With vdW-DF2, we obtain for the Nb-Au compound NbAu2 (space group P6/mmm, #191) an electronic density of states near the Fermi level (within about 0.4 eV) of 0.401 states/eV per atom. Calculations on a (110)-oriented surface of beryllium zinc selenide (BeZnSe2) (space group Pmn21, #31) (10.2 Å thick film) with r2SCAN yield a VBM depth below vacuum of 5.63 eV. Calculations on a Se_O center in layered lithium niobite (site fraction 1/16) with PBEsol yield a substitution energy of 5.09 eV. Calculations on the Ir-Rh compound Ir2Rh (space group I4/mmm, #139) with r2SCAN yield an electronic density of states near the Fermi level (within about 0.2 eV) of 0.969 states/eV per atom and a ⟨v_F⟩ of 6.306 10⁵ m/s. With HSE06, we obtain for a S_O center (site 7 of 7) in GeLa2O9Zr2 (space group C2/m, #12) (site fraction 1/18) a theoretical max. energy gap near E_F of 4.933 eV and a theoretical highest occupied to lowest unoccupied eigenvalue gap of 4.933 eV. With HISS, we obtain for calcium tin hydride (Ca5Sn3H) (space group Fmmm, #69) an electronic density of states near the Fermi level (within about 0.4 eV) of 0.382 states/eV per atom. Measurements on SeTeU (Pnma) find a saturation moment per atom of 0.54 μB (magnetisation). With PBEsol, we obtain for SeTeU (space group Pnma, #62) a total magnetic moment per atom of 0.67 μB/atom. With SevenNet-l3i5 (machine-learned potential), we obtain for Sr4PbSe5 (space group I4/m) a compression modulus of 41 GPa. Calculations on N substituting for O in MnRhAsO (space group P4/nmm) (1 in 8) with PBEsol yield an electronic density of states near the Fermi level (within about 0.4 eV) of 0.366 states/eV per atom, a net spin magnetisation per cell of 0.004 μ_B and a maximum site-projected spin moment of 3.597 μ_B. With r2SCAN, we obtain for Pb substituting for Ge in CaGeO3 perovskite (space group Pnma) (1 in 8) a substitution energy of 3.60 eV. Calculations on S2Te2Zr5 (space group C2/m, #12) with PET-OMat-S (machine-learned potential) yield a cell volume per atom of 22.6 Å^3/atom. Calculations on a neutral V_As center in AsMo2P3 (space group Cm, #8) (calculated in a cell of 36 atoms) with HSE06 yield an electronic density of states near the Fermi level (within about 0.4 eV) of 0.199 states/eV per atom.